{"compound": "polar orthorhombic (Pca21) Hf0.5Zr0.5O2", "system": "(111) film at +1% biaxial strain, one quasi-random Hf16Zr16O64 cell", "method": "r²SCAN+rVV10", "remark": "not checked against measurements", "lattice constant a [Å]": 5.274, "lattice constant b [Å]": 5.061, "lattice constant c [Å]": 5.080}
{"compound": "Gd-doped wurtzite Al0.67Sc0.33N with Gd on 4.17% of cation sites", "system": "zero stress, one Al30Sc16Gd2N48 special quasirandom structure (SQS)", "method": "LDA", "remark": "not checked against measurements", "lattice constant a [Å]": 3.280, "lattice constant c [Å]": 4.926}
{"compound": "vacancy-compensated Zn-doped zinc-blende GaN (6.25% of cation sites substituted, 2.08% of N sites vacant)", "system": "zero stress, one Ga45Zn3N47 special quasirandom structure (SQS)", "method": "PBEsol", "remark": "not checked against measurements", "lattice constant a [Å]": 4.512}
{"compound": "wurtzite Al0.67Sc0.33N co-doped with Mg (8.33% of cation sites) and Si (8.33% of cation sites)", "system": "zero stress, one Al24Sc16Si4Mg4N48 special quasirandom structure (SQS)", "method": "r2SCAN", "remark": "not checked against measurements", "lattice constant a [Å]": 3.272, "lattice constant c [Å]": 5.018}
{"compound": "layered hexagonal AlN co-doped with 16.7 cat% Zn and 16.7 cat% Si, held flat", "system": "zero stress, one Al32Zn8Si8N48 special quasirandom structure (SQS)", "method": "r2SCAN", "remark": "not checked against measurements", "lattice constant a [Å]": 3.283, "lattice constant c [Å]": 4.217}
{"compound": "MoNiP8", "space_group": "P-31c, No. 163", "method": "r2SCAN", "lattice constant a [Å]": 6.239, "lattice constant c [Å]": 8.754, "measured": "a = 6.235, c = 8.747 Å"}
{"compound": "layered hexagonal (held flat) GaN with B on 20.8% of the cation sites", "system": "stress-free, one quasi-random Ga38B10N48 cell", "method": "r2SCAN", "remark": "not checked against measurements", "lattice constant a [Å]": 3.069, "lattice constant c [Å]": 5.498}
{"compound": "rock salt AlN with Er on 16.7% of the cation sites", "system": "stress-free, one quasi-random Al40Er8N48 cell", "method": "PBEsol", "remark": "not checked against measurements", "lattice constant a [Å]": 4.221}
{"compound": "strontium and zirconium co-doped zinc blende AlN, 16.7 at.% Sr and 16.7 at.% Zr on the cation sublattice", "system": "zero stress, one Al32Sr8Zr8N48 special quasirandom structure (SQS)", "method": "PBEsol", "remark": "not checked against measurements", "lattice constant a [Å]": 4.649}
{"compound": "rock-salt GaN with 12.5% Ge substitution and 4.17% compensating cation vacancies (both per cation site)", "system": "zero stress, one Ga40Ge6N48 special quasirandom structure (SQS)", "method": "r²SCAN+rVV10", "remark": "not checked against measurements", "lattice constant a [Å]": 4.210}
{"compound": "Y-doped wurtzite Al0.75Sc0.25N with Y on 16.7% of cation sites", "system": "(0001) growth plane, +2% biaxial strain, disorder represented by a single quasi-random Al28Sc12Y8N48 supercell", "method": "PBEsol", "remark": "not checked against measurements", "lattice constant a [Å]": 3.425, "lattice constant c [Å]": 4.870}
{"compound": "anatase-type TiO2 with Ti-site co-doping by 2 Ga and 2 Sb per 8 formula units", "system": "stress-free P2 structure, lowest-energy arrangement identified, parent anatase axes, a ≤ b", "method": "PBEsol", "remark": "not checked against measurements", "lattice constant a [Å]": 3.824, "lattice constant b [Å]": 3.824, "lattice constant c [Å]": 9.730, "volume per formula unit [Å³]": 35.56, "largest deviation of a cell angle from 90° [degrees]": 0.3}